Calculated properties

- LaCu2Sn3 in P6/mmm: HSE06 volume 22.9 Å³ per atom
- Ta2Zr5 in I4/mmm: r2SCAN formation energy 0.08 eV per atom
- HfGeO4 (hafnium germanate) in I-4m2: LDA (remark: doubtful: it includes the strain energy of another functional's geometry) formation energy -2.82 eV per atom
- SrBi2O4 in C2/m: PBE0+SOC calculated smallest direct gap 4.361 eV
- SrCu2GeSi in I4mm, on the lattice of SrAg2GeSi: r2SCAN resistivity times mean free path, ρλ (along c) 11.37 10⁻¹⁶ Ω m²
- CuInSSe in I212121, -1.5% uniaxial strain along [001]: r2SCAN energy relative to the unstrained cell 0.674 meV/atom, uniaxial stress, positive in tension -0.624 GPa
- cubic Laves phase MgZn2: r2SCAN density 5.350 g/cm³, mean distance to the nearest neighbour 2.720 Å, lattice constant a 7.275 Å, mean distance from the Zn site to its 6 nearest neighbours 2.572 Å [experimental value: MgZn2 (η', distorted Ni2In (B8_2) type, P21/m): density 4.34 g/cm³ (density from lattice constants, precipitate in Al-Zn-Mg alloy, electron diffraction)]
- Ti2PtPd in P4/mmm: MACE-MPA-0 (machine-learned potential) shear modulus (Hill average) 50.23 GPa, Young's modulus (Hill average) 137.5 GPa, elastic constant C11 208.9 GPa, elastic constant C12 146.4 GPa, elastic constant C13 152.7 GPa, elastic constant C33 268.9 GPa
- Sc2CSb in P63/mmc: MACE-MPA-0 (machine-learned potential) formation energy -0.77 eV per atom
- CaS (calcium sulphide) in P63/mmc, +1% uniaxial strain along [11-20], other dimensions held: BEEF-vdW calculated smallest direct gap 2.983 eV [experimental value: unstrained CaS (Fm-3m): smallest direct gap 5.34 eV]
- Zr2N2O in I4/mmm: PBEsol bulk modulus 156 GPa
- CaLa3Al8 in P3m1: PBEsol (remark: without LO-TO splitting) highest zone-center phonon frequency 318 cm⁻¹
- CuAgAl2C2O2Cl8 in P1, -1.5% uniaxial strain along [010]: DD-RSH-CAM calculated band gap 8.32 eV
- GaBNP in Pmc21: HSE06 calculated band gap 1.38 eV
- MnGe2SeTe2 in P3m1: r2SCAN+rVV10 (remark: not the ground state) density 6.029 g/cm³, mean distance to the nearest neighbour 2.793 Å, lattice constant a 4.097 Å, lattice constant c 10.12 Å, mean distance from the Mn site to its 3 nearest neighbours 2.646 Å
- BaPd2Al in Pmmn: HSE06 (remark: doubtful) density of states within about 0.2 eV of the Fermi level 0.317 states/eV per atom